{"formula": "TaNb3", "sg": "Fm-3m", "case": "+2% biaxial strain in the (001) plane", "xc": "PW91", "electronic DOS in a window of about ±0.2 eV centered on the Fermi energy [states/eV per atom]": 1.473, "avg. Fermi velocity vF [10⁵ m/s]": 5.135}
{"formula": "ZrPdSi2", "sg": "P21/m", "case": "at 6 GPa", "xc": "PBEsol", "V/N [A^3/atom]": 15.5}
{"formula": "Sn3SiO8", "sg": "Cmmm", "case": "+3% uniaxial strain along [001], other dimensions held", "xc": "PBE", "remark": "doubtful", "static dielectric constant ε0": 15.3}
{"formula": "Co₂Fe₃V₃", "sg": "P-4m2, tetragonal", "case": "biaxially strained by -0.5% in the (001) plane", "xc": "PBEsol", "V/N [A^3/atom]": 11.3}
{"formula": "Ga₅BN₄Sb₂", "sg": "P3m1, trigonal", "xc": "r2SCAN+rVV10", "electronic DOS in a window of about ±0.4 eV centered on the Fermi energy [states/eV per atom]": 0.116}
{"formula": "In₂SeS", "case": "2D sheet", "xc": "PBE0@PBE", "E_vac − E_CBM [eV]": 3.17}
{"formula": "Zr₂HfSr₃O₉", "sg": "P4/mmm, tetragonal", "case": "under uniaxial strain of +1% in the [001] direction", "xc": "HSE06@PBE", "calculated direct band gap [eV]": 5.612}
{"formula": "Sr₂Cs₂Cl₃Br₃", "sg": "P-4m2, tetragonal", "xc": "HSE06@PBE", "calculated band gap [eV]": 5.79}
{"formula": "TiHf₃O₈", "sg": "P-43m, cubic", "xc": "PBE0", "calculated direct band gap [eV]": 5.941}
{"formula": "GaC₆", "sg": "P6/mmm, hexagonal", "xc": "optB88-vdW", "electronic DOS in a window of about ±0.2 eV centered on the Fermi energy [states/eV per atom]": 0.275}
{"formula": "ReWS₃Se", "sg": "P3m1, trigonal", "xc": "LDA", "remark": "doubtful: it includes the strain energy of another functional's geometry", "enthalpy of formation [eV per atom]": -0.63}
{"formula": "HfZrGeSiS8", "sg": "I-4", "xc": "MACE-MPA-0 (machine-learned potential)", "modulus of rigidity (Hill average) [GPa]": 32.46, "polycrystalline Young's modulus (Hill) [GPa]": 87.08, "elastic stiffness constant C11 [GPa]": 147.2, "elastic stiffness constant C12 [GPa]": 59.28, "elastic stiffness constant C13 [GPa]": 65.42, "elastic stiffness constant C33 [GPa]": 149.9}
{"formula": "InScN₂", "sg": "P4/mmm, tetragonal", "xc": "PBEsol", "lowest q = 0 optical phonon frequency ν_opt (minus sign if imaginary) [cm-1]": 151.3}
{"formula": "NiAs-type MoN", "sg": "P6₃/mmc, hexagonal", "case": "under uniaxial strain of -1% in the [1-100] direction", "xc": "LDA", "V/N [A^3/atom]": 9.6, "measured": "unstrained MoN (P63mc): volume 10.01 Å³/atom (diffraction)"}
{"formula": "AlInCu₂O₄", "sg": "C2/m, monoclinic", "case": "under uniaxial strain of +1% in the [100] direction", "xc": "HSEsol", "calculated direct band gap [eV]": 2.631}
{"formula": "Al2Mo", "sg": "P4/mmm", "xc": "PBEsol", "V/N [A^3/atom]": 18.9}